Calculated properties

Task: estimate the r2SCAN result for substitutional bromine on the selenium site (Br_{Se}) (6-fold site) in a sheet of ordered Sb2S0.5SeTe1.5 (on 1 of 4 sublattice sites).
Answer: length of lattice vector a 4.306 Å, lattice constant b 7.209 Å, thickness between the outermost atoms 7.049 Å, mean distance between the dopant and its 6 nearest neighbours 3.149 Å and change in the in-plane area per atom 3.740 %

Task: estimate the GFN1-xTB (tight binding) result for monoclinic ordered InAs0.25P0.75 in Cm, monoclinic.
Answer: shear modulus (VRH average) 22.74 GPa, isotropic Young's modulus in the Voigt–Reuss–Hill (VRH) scheme 60.96 GPa, highest Γ-point phonon frequency of the simulation cell 335.0 1/cm and mixing energy relative to InP and InAs in the P63mc structure -16.82 meV per atom

Q: What does PBE give for an ultrathin sheet of monoclinic PtSnS4 in C2/m, monoclinic (1L nanosheet)?
A: The electron affinity χ is 4.59 eV.

Task: estimate the PBE result for a (001) surface slab of CoIrSi2 (approximately 9 Å thick, with Ru on the outermost Ir sites).
Answer: work function 4.48 eV

Q: What does r²SCAN+D3(BJ) give for monoclinic ZrW2TaSeS7 in Pm, monoclinic?
A: The average distance d_avg from S to the 3 nearest atoms is 2.459 Å and the average distance d_avg from Se to the 3 nearest atoms is 2.606 Å.

Measurements on InGd3N (Pm-3m) find a volume of 23.00 Å³/atom (diffraction).
Q: What does r2SCAN give for cubic InGd3N in Pm-3m, cubic?
A: The average volume per atom is 23.2 A^3/atom.

When bulk GaSb (zincblende, F-43m) is measured, the band gap is 0.81 eV (4 K).
Task: estimate the WC result for the gallium antimonide-I(110) surface (8.6 Å thick).
Answer: computed bandgap energy 0.54 eV

Task: estimate the LDA result for the (001) surface of LiAlO2 in P41212 (4.7 Å film) (remark: doubtful: it includes the strain energy of another functional's geometry).
Answer: specific surface energy 1.84 J m⁻²

Q: What does r²SCAN+SOC give for the trigonal MoTiN2(10-10) surface in P-3m1, trigonal (4.9 Å thick)?
A: The work function is 4.32 eV.

Task: estimate the r2SCAN result for orthorhombic ordered In0.75Al0.25P0.75Sb0.25 in Pmm2, orthorhombic.
Answer: length of lattice vector a 4.205 Å, lattice constant b 4.205 Å, unit cell dimension c 11.91 Å, theoretical density 4.620 g/cc, ⟨dNN⟩ 2.540 Å and average distance d_avg from In to the 4 nearest atoms 2.633 Å

Q: What does r2SCAN give for the rhombohedral Ge3C(11-20) surface in R3m, rhombohedral (7.2 Å thick)?
A: The electron affinity χ is 4.36 eV.

Task: estimate the PBEsol result for a neutral S vacancy (3-fold site) in a sheet of TiS3 (32-atom cell) (remark: doubtful).
Answer: electron affinity χ 5.30 eV

Task: estimate the PBE result for the B2 TiCo(110) surface (12.7 Å thick).
Answer: ⟨dNN⟩ 2.516 Å, film thickness t from the outermost nuclear positions 10.65 Å and shortest interatomic contact 2.380 Å

Q: What does LDA give for the trigonal Ga6AsP2Sb3(10-10) surface in P31m, trigonal (12.5 Å thick)?
A: The ionisation energy is 4.80 eV.

Task: estimate the MACE-MPA-0 (machine-learned potential) result for a neutral missing oxygen atom (v_{O}) in B4 magnesium oxide (36-atom supercell at +2.25% equibiaxial strain parallel to (0001), O-rich growth conditions) (remark: doubtful: it relaxed to a cell whose proportions differ from the given one's by over 8%).
Answer: energy of formation 6.79 eV

Task: estimate the HSE06@PBE result for the tetragonal barium orthostannate(001) surface in I4/mmm, tetragonal (13.4 Å thick).
Answer: computed bandgap energy 3.75 eV

Task: estimate the LDA result for a neutral Ga-on-P antisite (next to 2 Al and 2 Ga) in GaAl5P3Sb3 in P1 (24-atom cell, from the pure elements) (remark: doubtful).
Answer: energy of formation 1.58 eV

Task: estimate the AM05 result for Cl substituting for Se (6-fold site) in Pb3GeTeSe3 in Cm (16.7% Cl).
Answer: computed occupied-unoccupied gap 0.000 eV

Q: What does PET-OMat-S (machine-learned potential) give for monoclinic Al2ZnNiZr2 in C2/m, monoclinic?
A: The softest optical mode frequency at q = 0 (negative if unstable) is 91.56 1/cm.

Q: What does RPBE+D3 give for the face-centered cubic silver(311) surface (12.5 Å thick)?
A: The electronic density of states near the Fermi level (within about 0.2 eV) is 0.261 states/eV per atom.

Task: estimate the PBEsol result for the WC-type tantalum carbide(11-20) surface in P-6m2, hexagonal (7.6 Å thick) (remark: doubtful).
Answer: electronic density of states near the Fermi level (within about 0.2 eV) 0.364 states/eV per atom

Task: estimate the PBEsol result for substitutional silicon on the arsenic site (Si_{As}) (next to 3 Ga and 1 In) in monoclinic ordered In0.6Ga0.4As0.4Sb0.6 in Cm, monoclinic (on 1 of 6 sublattice sites).
Answer: ΔE_sub 0.90 eV

In the lab, GeSe (Pnma) shows a work function of 5.27 eV (photoemission).
Q: What does rev-vdW-DF2 give for an ultrathin sheet of rhombohedral germanium selenide (5 ML) (remark: doubtful)?
A: The work function is 5.47 eV.

Task: estimate the rev-vdW-DF2 result for the tetragonal ordered Hf0.5Ti0.5C(110) surface in P4/mmm, tetragonal (11.2 Å thick) (remark: doubtful: it includes the strain energy of another functional's geometry).
Answer: specific surface energy 1.94 J m⁻²

Task: estimate the PBE result for the fluorite-type strontium chloride(110) surface in Fm-3m, cubic (7.3 Å thick).
Answer: ionisation energy 5.76 eV

Q: What does HSE06 give for an ultrathin sheet of monoclinic InSb3Se2Te4 in Pm, monoclinic (2 ML)?
A: The computed bandgap energy is 0.30 eV.

Q: What does GFN1-xTB (tight binding) give for trigonal Mo2WTaSe8 in P3m1, trigonal?
A: The electronic density of states near the Fermi level (within about 0.4 eV) is 0.272 states/eV per atom.

Task: estimate the r2SCAN result for a neutral Zr vacancy in C15 ZrMo2 in Fd-3m (24-atom cell).
Answer: average outward displacement of the defect's nearest neighbors -0.011 Å and maximum host-atom displacement Δr_max 0.018 Å

Q: What does SevenNet-0 (machine-learned potential) give for monoclinic CuAg2Co in C2/m, monoclinic?
A: The average volume per atom is 15.0 A^3/atom.

Task: estimate the PBE result for monoclinic Ta2LuLaO8 in C2, monoclinic.
Answer: length of lattice vector a 7.103 Å, lattice constant b 11.21 Å and unit cell dimension c 5.124 Å

Task: estimate the r2SCAN result for substitutional nitrogen on the oxygen site (N_{O}) (6-fold site) in tetragonal barium zirconate in I4/mcm, tetragonal (N doping level: 16.7%).
Answer: length of lattice vector a 5.932 Å, unit cell dimension c 8.628 Å, mean distance between the dopant and its 2 nearest neighbours 2.194 Å and change in cell volume per atom 2.020 %

Q: What does LDA give for trigonal Ga6In6TeS2Se9 in P31m, trigonal (remark: doubtful: it includes the strain energy of another functional's geometry)?
A: The heat of formation is -0.50 eV/atom.